{"compound": "Ca2TaSnO6", "space_group": "P4/mmm, #123", "system": "P = 2.5 GPa", "method": "PET-OMAD-S (machine-learned potential)", "atomic volume [A^3/atom]": 12.7}
{"compound": "Cr2Nb2C3Sn", "space_group": "P63/mmc, #194", "method": "PBE", "atomic volume [A^3/atom]": 12.4}
{"compound": "Al5InN6", "space_group": "P2/m, #10", "method": "PBEsol", "atomic volume [A^3/atom]": 9.0}
{"compound": "2H-NbSe2", "space_group": "P63/mmc, #194", "method": "rev-vdW-DF2", "atomic volume [A^3/atom]": 22.2, "measured": "volume 21.44 Å³/atom (diffraction)"}
{"compound": "Er3Co6Si2", "space_group": "Im-3m, #229", "method": "PBE", "atomic volume [A^3/atom]": 14.8}
{"compound": "ZnGeN2", "space_group": "Ima2, #46", "method": "PBEsol", "atomic volume [A^3/atom]": 13.4, "measured": "ZnGeN2 (Pna21): volume 11.40 Å³/atom (diffraction)"}
{"compound": "Ni3Fe", "space_group": "I4/mmm", "method": "MACE-MPA-0 (machine-learned potential)", "atomic volume [A^3/atom]": 11.2, "measured": "Ni3Fe (Pm-3m): volume 11.14 Å³/atom (diffraction)"}
{"compound": "Co4GeSi3", "space_group": "R3, #146", "method": "PET-OMat-S (machine-learned potential)", "atomic volume [A^3/atom]": 11.3}